According to GGA-PBEsol, the (110) surface of B2 MgAu [Pm-3m] (16.1 Å film) has an average nearest-neighbor distance of 2.805 Å, an extent of the slab's atomic coordinates along the surface normal of 13.97 Å and a smallest interatomic separation of 2.764 Å.

According to GGA-PBE, CoNi2Sn2S2 [C2/m] has an atomic volume of 17 A^3/atom.

Measurements on V2O5 (Pmmn) find an electron affinity of 6.46 eV. According to r²SCAN, a (0 1 0)-oriented vanadium(V) oxide surface [#59] (17.4 Å film) has an electron affinity (EA) of 5.7 eV.

At the SevenNet-l3i5+D3(BJ) (machine-learned potential) level, the (0 0 1) face of hafnium palladium silicide (HfPdSi) [#62] (15.0 Å film) shows a surface energy γ of 2.6 J/m^2.

According to GGA-PBEsol, the (11-20) surface of HgZnTe2 [R3m] (6.7 Å film) has a surface energy γ of 0.2 J/m^2.

According to LDA, a (11-20)-oriented slab of B2NP (about 7 Å thick (on the ordered crystal's own axes), with Sb for the outermost P) has an electron affinity (EA) of 4.3 eV.

At the GGA-PBEsol level, the (11-20) face of tungsten molybdenum nitride (WMoN) [#160] (5.7 Å film) shows a surface energy γ of 3.0 J/m^2.

In experiments on TiS2 (P-3m1), the volume is 19.14 Å³/atom (diffraction). At the PBE+D3(BJ) level, titanium(IV) sulfide [#164] shows an atomic volume of 18 A^3/atom.

At the GGA-PBE level, the (100) surface of GeSiO4 [Cmmm] (15.3 Å film) shows a surface energy γ of 1.0 J/m^2.

According to HSE06, a Si dopant on a N site in LiH2N [#70] (25% Si) has a computed energy of the lowest unoccupied state relative to the highest occupied state of 1.560 eV, a total magnetic moment per cell of 1 μ_B and a largest single-site spin moment (m_max) of 0.057 μ_B.

At the r²SCAN level, a two-dimensional crystal of 1T-titanium ditelluride (5 layers) shows a density of states within about 0.2 eV of the Fermi energy of 0.412 states/eV per atom.

According to GGA-PBE, a (11-20)-oriented Li4Cl3Br surface [#166] (5.6 Å film) has a computed direct band gap of 4.239 eV.

According to GGA-PBEsol, the (010) surface of Ga2S2Se [Cc] (13.1 Å film) has a surface energy γ of 0.4 J/m^2.

According to GGA-PBE, a neutral Ta antisite on the P site in tantalum diphosphide [#139] (27-atom cell, P-rich) has a formation energy of 2.8 eV.

According to GGA-PBEsol, lithium gallium indium oxide (Li3GaIn2O6) [#12] (remark: doubtful) has a directionally averaged hole effective mass (harmonic mean) of 1.415 m_e.

According to r²SCAN, the (11-20) surface of NaCuAs [P63/mmc] (8.1 Å film) has a density of states within about 0.2 eV of the Fermi energy of 0.968 states/eV per atom.

According to MACE-MPA-0 (machine-learned potential), the (10-11) surface of SiSn [R-3m] (10.7 Å film, hydrogen-capped) has a γ (relative to bulk and molecular H2) of 0.257 J/m^2.

According to optB86b-vdW, S substituting for As (3-fold site) in a sheet of As2Te3 (8.33% S) has a work function of 4.8 eV.

At the LDA level, the (11-20) face of indium aluminum phosphide (InAl2P3) [#156] (8.0 Å film) shows an ionization potential (IP) of 5.8 eV.

At the GGA-PBEsol level, HfZrSi2O8 [#44] shows a maximum zone-centre vibrational frequency of the computational cell of 885.3 cm-1.

Experiment gives MgSiO3 (R-3) a highest zone-centre phonon of 802 cm⁻¹ (powder, 293 K, Raman spectroscopy). At the rigid-ion Morse (force field) level, magnesium metasilicate [#12] (remark: without LO-TO splitting) shows a top zone-centre optical mode of 983 cm-1.

At the GGA-PBEsol level, the (1 0 0) face of titanium vanadium oxide (TiVO4) [#65] (6.4 Å film) shows an average nearest-neighbor distance of 1.820 Å, an extent of the slab's atomic coordinates along the surface normal of 6.055 Å and a smallest interatomic separation of 1.728 Å.

According to LDA, the (0 0 1) face of Co5Ni intermetallic [#10] (18.0 Å film) (remark: doubtful: it includes the strain energy of another functional's geometry) has a surface energy γ of 2.8 J/m^2.

According to r²SCAN, a N dopant on an O site in scandia [#167] (1 in 24) has a total magnetic moment per cell of 1 μ_B and a largest single-site spin moment (m_max) of 0.658 μ_B.